{"formula": "zinc-blende ZnSe", "sg": "F-43m", "case": "+2% biaxial strain in the (110) plane", "xc": "LDA", "atomic volume [Å³ per atom]": 22.8, "measured": "unstrained ZnSe (F-43m): volume = 22.76 Å³/atom (diffraction)"}
{"formula": "NaCl-type calcium monoselenide", "case": "uniaxially strained by +1.5% along [001]", "xc": "PBE", "atomic volume [Å³ per atom]": 26.7}
{"formula": "aluminium antimonide", "case": "(001)-plane biaxial strain: +1.5%", "xc": "PBEsol", "atomic volume [Å³ per atom]": 29.6, "measured": "unstrained AlSb (F-43m): volume = 28.86 Å³/atom (diffraction)"}
{"formula": "molybdenum", "case": "under an applied pressure of 2.5 GPa", "xc": "vdW-DF-C09", "atomic volume [Å³ per atom]": 15.3, "measured": "Mo (Im-3m) at ambient pressure: volume = 15.58 Å³/atom (diffraction)"}
{"formula": "LiRhAl2", "sg": "Fm-3m", "xc": "LDA", "atomic volume [Å³ per atom]": 13.1, "measured": "volume = 13.35 Å³/atom (diffraction)"}
{"formula": "hexagonal lutecium", "sg": "P6_3/mmc, no. 194", "case": "uniaxially strained by +1% along [0001]", "xc": "PBE", "atomic volume [Å³ per atom]": 29.2, "measured": "unstrained Lu (P63/mmc): volume = 29.50 Å³/atom (diffraction)"}
{"formula": "rhombohedral sodium yttrium sulfide", "sg": "R-3m, no. 166", "xc": "LDA", "atomic volume [Å³ per atom]": 21.2, "measured": "volume = 22.49 Å³/atom (302 K, diffraction)"}
{"formula": "tetragonal GaBAs2", "sg": "P-4m2, no. 115", "xc": "LDA", "atomic volume [Å³ per atom]": 17.5}
{"formula": "antifluorite disodium telluride", "xc": "PBE", "atomic volume [Å³ per atom]": 33.4, "measured": "volume = 32.60 Å³/atom (diffraction)"}
{"formula": "Heusler LuPd2In", "sg": "Fm-3m, no. 225", "xc": "PBEsol", "atomic volume [Å³ per atom]": 18.1}
{"formula": "B1 magnesium monosulfide", "case": "under an applied pressure of 10 GPa", "xc": "r2SCAN+D3(BJ)", "atomic volume [Å³ per atom]": 15.6, "measured": "MgS (Fm-3m) at ambient pressure: volume = 17.61 Å³/atom (diffraction)"}
{"formula": "rhombohedral CdZnTe2", "sg": "R3m, no. 160", "xc": "Stillinger-Weber (force field)", "atomic volume [Å³ per atom]": 31.0}
{"formula": "rock-salt SrS", "sg": "Fm-3m", "case": "+1.2% uniaxial strain along [111]", "xc": "PBEsol", "atomic volume [Å³ per atom]": 26.8, "measured": "unstrained SrS (Fm-3m): volume = 27.14 Å³/atom (diffraction)"}
{"formula": "B2AlPSb2", "sg": "I-4m2", "xc": "PET-OMat-S (machine-learned potential)", "atomic volume [Å³ per atom]": 19.1}
{"formula": "cubic calcium difluoride", "sg": "Fm-3m, no. 225", "xc": "PBE+D3(BJ)", "atomic volume [Å³ per atom]": 13.6, "measured": "volume = 13.59 Å³/atom (diffraction)"}
{"formula": "tetragonal BeHgS2", "sg": "P-4m2, no. 115", "xc": "revPBE+D3(BJ)", "atomic volume [Å³ per atom]": 18.9}